{"formula": "ordered In0.5Ga0.5Se", "case": "Cd_In center in a sheet, 1 out of 9", "xc": "vdW-DF-C09", "remark": "doubtful", "work function Φ [eV]": 5.83}
{"formula": "Fe3Al", "sg": "Fm-3m", "case": "neutral Al vacancy, 32-atom cell, Fe-rich", "xc": "PBEsol", "formation energy E_f [eV]": 2.02}
{"formula": "bcc In(001) surface", "case": "11.2 Å thick film", "xc": "PBEsol", "work function Φ [eV]": 3.92, "expt.": "In (I4/mmm): work function 4.12 eV"}
{"formula": "CrAlB3", "sg": "Cm", "case": "Ge_B center (site 2 of 3), 1 out of 18", "xc": "PBEsol", "cell length a [angstrom]": 7.440, "cell parameter along the b axis [angstrom]": 2.968, "c [angstrom]": 4.811, "doped-site bond distance d_avg, averaged over the 3 nearest neighbours [angstrom]": 2.046, "relative variation of the volume per atom [%]": 4.160}
{"formula": "Mn2CoCuSb2", "sg": "R3m", "xc": "PBE", "mean density of states in a window of roughly ±0.4 eV centred on EF [states/eV per atom]": 0.340, "spin polarization ratio near the Fermi energy [%]": 64.79, "maximum site-projected spin moment [Bohr magnetons]": 3.657}
{"formula": "chalcopyrite ZnSiAs2", "sg": "I-42d", "case": "neutral Zn-on-Si antisite, under -1% of biaxial strain in the (001) plane (on the ordered crystal's own axes), 32-atom cell, from the pure elements", "xc": "PET-OMat-S+D3(BJ) (machine-learned potential)", "formation energy E_f [eV]": 0.89}
{"formula": "RePtS2Te2", "sg": "Imm2", "case": "(110) surface, 5.1 Å film", "xc": "PBEsol", "remark": "doubtful", "mean density of states in a window of roughly ±0.2 eV centred on EF [states/eV per atom]": 0.305}
{"formula": "ZrTiAs2Br2", "sg": "P2/m", "case": "2D slab, 1-layer-thick film", "xc": "PBE+D3(BJ)", "work function Φ [eV]": 4.86}
{"formula": "W2MoSi6(001) surface", "sg": "C222", "case": "6.6 Å thick film", "xc": "LDA", "theoretical bandgap energy [eV]": 0.00}
{"formula": "Cd2STe", "sg": "Pmn21", "xc": "PBEsol", "Voigt–Reuss–Hill shear modulus [GPa]": 15.60, "E_Hill [GPa]": 42.35, "ν (Hill average)": 0.358, "isotropic aggregate VP [km/s]": 3.583, "isotropic aggregate VS [km/s]": 1.687, "elastic-constant Debye temperature TD [K]": 183.7}
{"formula": "Li2GeO3", "sg": "Cmc21", "case": "(100) surface, 14.5 Å film", "xc": "LAK", "EA [eV]": 1.95}
{"formula": "Ge3Si8P", "sg": "Cm", "case": "close pair", "xc": "PBE", "cell length a [angstrom]": 13.66, "cell parameter along the b axis [angstrom]": 7.846, "c [angstrom]": 11.62, "closest separation of the P atom pair [angstrom]": 2.573}